DFT results

vdW-DF2 run on Rh (P63/mmc), biaxial ε∥ = -2%, (0001) plane finished: average volume per atom = 14.9 Å^3/atom [experiment: unstrained Rh (Fm-3m): volume 13.75 Å³/atom (diffraction)]
PET-OMAD-S (machine-learned potential) run on Bi2O2Se (I4/mmm), at 7.5 GPa finished: average volume per atom = 16.9 Å^3/atom [experiment: Bi2O2Se (I4/mmm) at ambient pressure: volume 18.49 Å³/atom (diffraction)]
DFT-HSE06 run on GaAlNP (Pmn21) finished: average volume per atom = 15.2 Å^3/atom
evGW0@r2SCAN run on Rb2HfCl6 (P-3m1), on the lattice of Rb2TiCl6 finished: theoretical bandgap energy = 7.27 eV